cubic perovskite CsCaH3 | HSE06 hybrid DFT | calculated band gap Eg 4.30 eV
ThCr2Si2-type ScCo2Si2 | a learned potential, quasi-harmonic to first order, on a structure that the potential relaxed and DFT didn't | linear thermal expansion coefficient αc at 300 K calculated with a machine learning interatomic potential 6.3 10⁻⁶/K
Ta3Nb2B6 (space group Cmmm) | r2SCAN meta-GGA | modulus of rigidity 224 GPa | Young's modulus of elasticity 536 GPa
AgI (space group F-43m) | diffusion Monte Carlo on cohesion (with LDA's fixed nodes) | diffusion Monte Carlo cohesive energy 2.41 eV per atom; vs experiment: AgI (phase not stated): cohesive energy 109 kcal/mol (four-coordinate structure)
Ca5Sb3 (space group P63/mcm), (0001)-oriented surface | r²SCAN+rVV10 | work function Φ 2.27 eV
MgAs2O6 (space group P-31m) | AFQMC on cohesion (with the RPA's size correction) | atomisation energy per atom calculated with AFQMC 4.54 eV per atom | correlation fraction of the cohesive energy (E_coh^corr/E_coh) 51.4 %
MoO3 (space group R3m) | HSE06 hybrid DFT | calculated lowest direct bandgap 4.54 eV; vs experiment: MoO3 (orthorhombic alpha-MoO3, Pnma): smallest direct gap 3.2 eV (nanostructure, diffuse reflectance spectroscopy)
Pt2In3 (space group P-3m1) | r2SCAN meta-GGA | formation energy from the elements -0.60 eV per atom
güggenite (Cu2MgO3), compare: mixture | RPBE against the same mixture relaxed again | energy above the competing-phase mixture (RPBE) 41 meV/atom
YBO3 (space group Cmcm) | r2SCAN meta-GGA | mass density 4.50 g/cm3 | E_compound − E_competing phases -82 meV/atom | cohesive energy of the solid 7.14 eV per atom
ZnCo2O5 (space group C2/m) | DFT (PBEsol) | calculated lowest direct bandgap 0.32 eV
Sr2ZnMoO6 (space group Fm-3m), no spin | r2SCAN meta-GGA | B0 152 GPa